Computed values

Task: estimate the HSE06 result for Ca2Rh in I4/mcm, no. 140.
Answer: calculated energy gap 0.00 eV

Task: estimate the OFR2 result for Na on the Sc site in scheelite-type ScVO₄ in I4₁/a, #88 (1-in-4 replacement).
Answer: calculated largest energy gap near the Fermi level 2.438 eV and calculated gap between the highest occupied and lowest unoccupied levels 0.023 eV
As measured, undoped ScVO4 (I41/amd) has an optical gap of 3.49 eV (77 K, lowest band of the luminescence excitation spectrum).

Q: What does LDA give for a 2D sheet of Sn2S3Se in C2/m, no. 12 (1 layer)?
A: The E_vac − E_VBM is 6.35 eV.

Q: What does HSE06 give for Mg2ScSbO6 in R3, no. 146?
A: The calculated largest energy gap near the Fermi level is 5.697 eV and the calculated gap between the highest occupied and lowest unoccupied levels is 5.697 eV.

Q: What does DD-RSH-CAM give for Lu at the Ca position (Lu_Ca) in scheelite-type CaMoO4 (1 in 8)?
A: The net μ_spin per cell is 1 μB.

Task: estimate the PBEsol result for P substituting for C in FeAg3C6N6 in P-31m (1 in 12).
Answer: substitutional energy -0.52 eV

Task: estimate the PBEsol result for a neutral native In interstitial (In_i) in La3RhPt2In3 in P31m, no. 157 (27-atom cell, from the pure elements) (remark: doubtful: a label or description may not fit the structure that was computed).
Answer: formation enthalpy 2.44 eV

Task: estimate the PBEsol result for a neutral In vacancy defect (Vac_In) (site 5 of 5) in Pd2Ni2AgIn5 in P3m1, no. 156 (30-atom cell, from the pure elements).
Answer: formation enthalpy 2.46 eV

Task: estimate the PBEsol result for Cd2Sn2Bi3Sb in C2, no. 5.
Answer: near-Fermi-level density of states (DOS, window half-width ≈ 0.4 eV) 0.141 states/eV per atom and ΔH_mix relative to CdSnBi2 (I-42d) and CdSnSb2 (I-42d) -0.484 meV/atom

Q: What does PET-OMAD-S (machine-learned potential) give for Ti3InN in C2/m, no. 12?
A: The lowest optical-branch frequency at the BZ center (negative for an imaginary mode) is 107.6 1/cm.

Q: What does vdW-DF-cx give for a thin film exposing the (100) face of Ca2Ni2Ge (about 9 Å thick (on the ordered crystal's own axes), with Li for the outermost Ca)?
A: The E_vac − EF is 3.11 eV.

Task: estimate the DD-r²SCANH result for N at the O position (N_O) (next to 1 Pd) in Sr2PdO4 in Pbam, no. 55 (1 in 16).
Answer: calculated largest energy gap near the Fermi level 1.790 eV, calculated gap between the highest occupied and lowest unoccupied levels 1.790 eV, net μ_spin per cell 1 μB and highest spin magnetic moment among all atomic sites 0.731 μB

Q: What does r2SCAN give for YZr2N3 in I4/mmm, no. 139?
A: The near-Fermi-level density of states (DOS, window half-width ≈ 0.4 eV) is 0.257 states/eV per atom.

Task: estimate the r²SCAN+SOC result for the (110) surface plane of ZrTi2Nb6 in C2/m, no. 12 (8.3 Å film).
Answer: surface energy per unit area 2.26 J m⁻²

Q: What does r2SCAN give for a neutral B vacancy defect (Vac_B) (site 2 of 3) in CrB2 in P63/mmc, no. 194 (48-atom cell, B-rich)?
A: The formation enthalpy is 1.42 eV.

Q: What does r²SCAN+D3(BJ) give for C substituting for N (next to 1 Hf and 5 Zr) in Hf3Zr2N5 in I4/mmm (1 in 25)?
A: The near-Fermi-level density of states (DOS, window half-width ≈ 0.4 eV) is 0.312 states/eV per atom.

Q: What does BEEF-vdW give for W at the vanadium position (W_V) in ZrVRh6 in P4/mmm, no. 123 (1 in 4)?
A: The near-Fermi-level density of states (DOS, window half-width ≈ 0.4 eV) is 0.756 states/eV per atom.

Q: What does HSE06 give for Ag8P in I4/mmm, no. 139?
A: The near-Fermi-level density of states (DOS, window half-width ≈ 0.4 eV) is 0.242 states/eV per atom.

Q: What does PBEsol give for the (10-10) surface plane of Sc3RuAl3Sn2 in P-62m, no. 189 (12.0 Å film)?
A: The near-Fermi-level density of states (DOS, window half-width ≈ 0.2 eV) is 0.533 states/eV per atom.

Q: What does LDA give for the (100) surface of RbAgO2 in Cmcm (11.6 Å film)?
A: The E_vac − E_VBM is 4.19 eV.

Q: What does HSE06 give for the (11-20) surface plane of SrCoGe2 in R-3m, no. 166 (8.0 Å film) (remark: doubtful)?
A: The total magnetic moment per atom is 0.39 μB/atom.

Q: What does PBEsol give for Mg2Rh3In in P4/mmm, no. 123?
A: The elastic constant C33 is 214.5 GPa, the elastic constant C44 is 86.23 GPa, the Poisson's ratio (Hill) is 0.284, the longitudinal sound velocity vl (polycrystalline) is 5.241 km s⁻¹, the transverse elastic wave velocity in the polycrystal is 2.877 km s⁻¹ and the Debye temperature (elastic) is 385.6 K.

Q: What does rMS-RPBEl give for In3BiTe4 in Pmmn, no. 59?
A: The near-Fermi-level density of states (DOS, window half-width ≈ 0.4 eV) is 0.462 states/eV per atom.

Task: estimate the HLE17 result for a neutral H interstitial defect (H_i) in Ga3BN3P in P3m1, no. 156 (32-atom cell).
Answer: calculated largest energy gap near the Fermi level 0.744 eV and calculated gap between the highest occupied and lowest unoccupied levels 0.000 eV